Simulation summary

r2SCAN run on Sr2Sn3O8 (P6_3mc) finished: calculated density = 5.43 g/cm³, decomposition energy (negative if stable) = 126 meV atom⁻¹, E_coh = 4.99 eV/atom
r2SCAN+rVV10 run on HfZr2N4 (Cmc21), no spin finished: volume per atom = 12 Å^3/atom
r2SCAN run on CdZnSeS (R3m) finished: calculated density = 5.01 g/cm³, decomposition energy (negative if stable) = 86 meV atom⁻¹, E_coh = 2.79 eV/atom
r2SCAN+rVV10 run on Sc2SBr2 (R-3m), (0001) surface plane finished: surface energy γ = 0.1 J m⁻²
r2SCAN run on La2Dy3Pt4 (P2_1/c) finished: calculated density = 11.73 g/cm³, decomposition energy (negative if stable) = -9 meV atom⁻¹, DOS(EF) = 0.72 per eV per atom
HSE06 run on ScSCl (Pmmn) finished: computed Eg (direct) = 3.11 eV
r2SCAN+rVV10 run on Tb3Ni13B2 (P6/mmm) finished: incompressibility = 177 GPa
r2SCAN+rVV10 run on CaTe (F-43m) finished: hydrostatic piezoelectric charge coefficient = 0.0 pC/N, max. piezoelectric shear coefficient d_shear = 37.3 pC/N, maximum thickness-shear mode (TSM) coupling k² = 14.1 %
HSE06 run on Mg2CdO3 (P-3m1) (remark: without LO-TO splitting) finished: highest Γ-point phonon frequency = 605 cm-1
HSE06 run on FeO (C2/c) finished: Λ at κ_cum/κL = 0.5 (HSE06 phonon BTE, 300 K) = 15.7 nm, relative contribution of four-phonon processes to the scattering of heat-carrying modes at room temperature, from the Boltzmann transport equation with HSE06 = 8.2 %
PBEsol run on HoTaC2 (R-3m) finished: incompressibility = 231 GPa
r2SCAN run on BaZnAsF (P4/nmm), temperature: 300, carriers: electrons, doping: 19 finished: second-best-axis μn at room temperature computed with AMSET = 121 cm² V⁻¹ s⁻¹, polar optical phonon (POP) fraction of intrinsic electron scattering at room temperature = 97 %, 1/τ_POP (electrons, pure crystal, 300 K) = 87.1 per ps, μn from AMSET at room temperature and 10¹⁹ electrons/cm³ = 124 cm² V⁻¹ s⁻¹, σ (AMSET, ne = 10¹⁹ cm⁻³, T = 300 K) = 198 S/cm, n-type PF_max at room temperature (AMSET, best axis) = 12.0 μW/(cm K²)
r2SCAN run on NaAlP2S6 (Fdd2), (111) surface plane (remark: may be polar) finished: surface energy γ = 0.3 J m⁻²
r2SCAN run on Y3Cu2Ga (P-3m1), (01-13) surface plane finished: surface energy γ = 1.2 J m⁻²
HSE06 run on n = 2 Ruddlesden–Popper Sr3Ti2O7 finished: high-frequency dielectric constant = 4.50, minimum optical phonon frequency at q = 0 = 83 cm-1, highest Γ-point phonon frequency including LO–TO splitting = 747 cm-1; vs lab value: electronic permittivity 4.7 (powder, infrared reflectivity fit)
r2SCAN+U run on CuVSbO6 (Pc) finished: calculated density = 5.78 g/cm³, decomposition energy (negative if stable) = 77 meV atom⁻¹
the Boltzmann equation for a metal (on r2SCAN's electron-phonon coupling, with PBEsol's spin-orbit correction) run on SrLa4Te5 (I4/m), spin-orbit: if heavy finished: electron-phonon resistivity ρe-ph at room temperature = 35.21 μΩ·cm, minimum over directions of the phonon-limited resistivity ρ at room temperature (r2SCAN, with SOC correction if any) = 28.51 μΩ·cm, ρ_max/ρ_min over directions (r2SCAN, SOC-corrected where applicable) = 1.40, electronic mean free path ℓ at room temperature from r²SCAN, with any spin–orbit coupling correction included = 5.9 nm, electron Drude lifetime τD at room temperature from r2SCAN, with spin–orbit correction if any = 9.1 fs, r2SCAN resistivity of a square wire of width 8 nm at room temperature, including any spin-orbit correction = 40.2 μΩ·cm
r2SCAN+rVV10 run on Cu2In2Te3S (C2) finished: G-modulus = 23 GPa, E-modulus = 60 GPa
r2SCAN run on BaGa2O3S (Imm2) finished: max. principal κL (300 K, BTE, r2SCAN) = 2.12 W m⁻¹ K⁻¹
HSE06 with spin-orbit coupling run on Bi2MoO6 (Cmce) finished: ΔEg (smallest vertical gap minus band gap, HSE06 with SOC) = 0.22 eV, HSE06 energy gap without minus with spin-orbit interaction = -0.04 eV
HSE06+D3 run on Sr(SH)I (P6_3mc) finished: computed band gap Eg = 4.8 eV
phonons at Γ and the response to a field (r2SCAN+rVV10) run on NbI2Cl2 (Immm), temperature: 900, bands: hse06, carriers: holes, doping: 19 finished: total (electronic + ionic) dielectric constant passed to AMSET = 8.5, effective polar optical phonon energy = 24 meV
r2SCAN run on alpha-Nb2C (Pnma) finished: calculated density = 7.78 g/cm³, decomposition energy (negative if stable) = -65 meV atom⁻¹, E_coh = 7.42 eV/atom, DOS(EF) = 0.20 per eV per atom; vs lab value: Nb2C (hexagonal): density 7.8 g/cm³ (298 K); Nb2C (hexagonal, P63/mmc): cohesive energy 8.1 eV per atom (atomization energy from thermochemical data at 298 K)
r2SCAN run on WRh3 (P6_3/mmc), (30-31) surface plane finished: E_vac − EF = 4.9 eV
r2SCAN run on Cd3Ru2O9 (P-1) finished: volume per atom = 13 Å^3/atom
r2SCAN run on BaSi6N8 (Imm2), (101) surface plane finished: surface energy γ = 2.2 J m⁻²
r2SCAN run on LiMgPdSn (F-43m) finished: volume per atom = 17 Å^3/atom; vs lab value: volume 16.54 Å³/atom (diffraction)
Boltzmann equation in r2SCAN+rVV10, with Ag's mass set to 63.5 run on AgIn3Sb2Te2 (P-4m2), temperature: 300, mass of: Ag, mass: 63.5 (remark: without scattering by electrons) finished: b-axis lattice thermal conductivity at room temperature (BTE, r2SCAN) with the atomic mass of one element changed = 3.71 W m⁻¹ K⁻¹, r²SCAN Boltzmann transport lattice thermal conductivity κ_lat along c at room temperature with an artificial mass for one element = 2.34 W m⁻¹ K⁻¹
r2SCAN run on HgZn2Se3 (Cc) finished: calculated density = 6.35 g/cm³, decomposition energy (negative if stable) = 11 meV atom⁻¹, E_coh = 2.48 eV/atom
r2SCAN+rVV10 run on Mo12NiSi3 (Pmmm) finished: hyperbolic bandwidth = 0.00 eV, chroma C* = 0.0, L* = 82, CIE a* = 0.00, b* = 0.0, smallest principal value of ħω_p = 2.66 eV
r2SCAN run on LaCuGa2 (Cmmm), (131) surface plane finished: E_vac − EF = 3.5 eV
r2SCAN+rVV10 run on DyHCl2 (P2_1/m) finished: G-modulus = 16 GPa, E-modulus = 40 GPa